DFT results

We ran DFT (r2SCAN) on CrAsO4 (space group I-4) and found that its magnetic moment per atom is 0.50 μ_B/atom.
When FePd (space group R-3m) is calculated with DFT (PBEsol), the magnetic moment per atom is 1.56 μ_B/atom. When Fe0.5Pd0.5 (alloy, Fm-3m) is measured, the saturation moment per atom is 1.586 μB.
When MnGeCl6 (space group R3) is calculated with DFT (r2SCAN), the magnetic moment per atom is 0.62 μ_B/atom.
We ran AM05 on Ru2LaKO6 (space group P4/mmm) (strained +2.4% in shear between [110] and [001]) (remark: doubtful) and found that its magnetic moment per atom is 0.00 μ_B/atom.